## S2SeSn4Te in C2/m, monoclinic
LDA results
average volume per atom: 25.5 Å3/atom

## Ga2NP in P4/mmm, tetragonal
r2SCAN results
average volume per atom: 13.3 Å3/atom

## NiY in Pm-3m, cubic
WC results
average volume per atom: 18.5 Å3/atom
expt.: NiY (Pnma): volume 20.34 Å³/atom (diffraction)

## Au2CdTi in Fm-3m, cubic
PBEsol results
average volume per atom: 17.3 Å3/atom